First-principles data

1. ZrO2 (zirconia) in Pbcn: DD-r2SCANH calculated lowest direct bandgap 6.630 eV; vs expt.: ZrO2 (monoclinic, P21/c): smallest direct gap = 5.3 eV (electron energy loss spectroscopy)
2. Ca2VO4 in Pbam, AFM stacking of FM (010) layers: BLYP (remark: doubtful: it includes the strain energy of another functional's geometry) energy relative to the ferromagnetically initialized configuration -0.10 meV per V atom
3. CoNiCuAl2 in P3m1, at a pressure of 3 GPa: PET-OMat-S (machine-learned potential) V/N 13.0 Å³ per atom
4. C8H32B6CrO2 in P2_1/c, at a pressure of 6 GPa: r2SCAN+rVV10 (remark: not the ground state; without LO-TO splitting) ω_max(Γ) 3196 1/cm
5. Pt7AuSn in Imm2: MACE-MPA-0 (machine-learned potential) bulk modulus 204 GPa
6. Mg2Hg2S3Te in R3m: hybrid DFT (HSE06) calculated lowest direct bandgap 0.642 eV
7. fcc argon in Fm-3m: rVV10 electron band mass 0.53 m₀; vs expt.: electron mass = 0.45 m_e (solid, from Wannier series of methyl iodide impurity, impurity absorption spectra)
8. Cu2VSeS3 in Cm: rev-vdW-DF2 V/N 21.1 Å³ per atom
9. CsUTiTe5 in Pmma: DFT (r2SCAN) D(E) averaged from about 0.4 eV below to about 0.4 eV above EF 0.531 states/eV per atom, near-EF spin polarization 43.92 %, maximum local spin moment 2.270 Bohr magnetons
10. SrReTeO6 in P312: DFT-PBEsol (remark: without LO-TO splitting) ω_max(Γ) 703 1/cm
11. AuZrP2 in P4/nmm: MACE-MPA-0 (machine-learned potential) lowest optical-branch frequency at the BZ center (negative for an imaginary mode) -74.30 1/cm
12. CH3N3O2S in P-1, uniaxial [001] strain of +1%: r2SCAN+rVV10 V/N 11.0 Å³ per atom; vs expt.: unstrained CH3N3O2S (P-1): volume = 11.45 Å³/atom (120 K, diffraction)
13. Hg2Cd3S4Te in R3m, (10-10) biaxial strain, ε = +0.75%: SevenNet-0 (machine-learned potential) E_strained − E_unstrained 0.579 meV atom⁻¹, mean biaxial stress (tension positive) 0.432 GPa
14. BaSn2O5 in C2/m: rigid-ion Morse (force field) bulk modulus 91 GPa
15. MgHg2Te3 in Cc: TM formation energy from the elements -0.31 eV/atom
16. Cu3CaTe4 in P-43m: hybrid DFT (HSE06) calculated E_gap 0.00 eV